Computed values

## La₄GeAsTe₂ (P2/m, no. 10), -0.5% (010) biaxial strain
r²SCAN results
theoretical band gap: 0.00 eV

## AuScO₂ (R3̄m, no. 166)
evGW@r2SCAN results
theoretical band gap: 3.65 eV

## NbSe₃ (P2₁/m, no. 11)
HSE06+D3(BJ) results
theoretical band gap: 0.00 eV

## Sn₃Si₃C₄Ge₂ (P3m1, no. 156)
mBEEF results
theoretical band gap: 0.00 eV

## Pt₃RhCo₆ (P3m1, no. 156)
PBEsol+DMFT results
theoretical band gap: 0.00 eV

## InS (P6₃/mmc, no. 194), under 4 GPa
GLLB-SC results
theoretical band gap: 1.88 eV
measured: InS (Pnnm) at ambient pressure: band gap 1.9 eV (single crystal, 300 K, optical measurements)

## Co₂Ni₃Cu₂Al₇ (Amm2, no. 38), -1% (010) biaxial strain
GGA-PBEsol results
theoretical band gap: 0.00 eV

## bcc Ar (Im3̄m, no. 229)
HSE06+D3 results
theoretical band gap: 10.18 eV
measured: Ar (solid): band gap 14.2 eV (ionization to conduction band bottom)

## Cs₂TeO₃ (P321, no. 150)
DFT-LDA results
theoretical band gap: 3.42 eV

## ZrTi₃N₄ (Cmmm, no. 65)
HSE results
theoretical band gap: 0.00 eV

## TiMnPtIn (F-43m)
HSE results
remark: doubtful
theoretical band gap: 0.00 eV

## TaCoGe (P4₂/mmc, no. 131)
HSE results
theoretical band gap: 0.00 eV

## AgCu₂Al (Pm, no. 6), [010] axis strained by +2.4%, remaining dimensions unchanged
GGA-PBEsol results
theoretical band gap: 0.00 eV

## C₄OS₅ (Pc, no. 7), under 4 GPa
rVV10 results
theoretical band gap: 1.30 eV

## Ag₂CuGeSe₄ (I4̄, no. 82)
GAM results
theoretical band gap: 0.00 eV

## C₈H₈N₂O₂ (C2/c, no. 15), under 1.5 GPa
rVV10 results
theoretical band gap: 2.27 eV

## TiIr₂Al (Fm3̄m, no. 225)
GW (G₀W₀@PBEsol) results
theoretical band gap: 0.00 eV

## AgCuBr₆ (R3̄, no. 148)
DFT-LDA results
theoretical band gap: 0.00 eV

## AgCO₃ (R3̄c, no. 167)
SCAN results
theoretical band gap: 0.00 eV

## CH4N2Te (P21/c)
HSE06+D3(BJ) results
theoretical band gap: 4.01 eV

## Ni4Ge (P-1)
GGA-PBEsol results
theoretical band gap: 0.00 eV

## Pu₃Sn (P4mm, no. 99)
HSE12s results
theoretical band gap: 0.00 eV

## IrCo₅ (P6̄2m, no. 189)
r²SCAN results
theoretical band gap: 0.00 eV

## Sr4Ni3PtIn4 (Pm)
r²SCAN results
theoretical band gap: 0.00 eV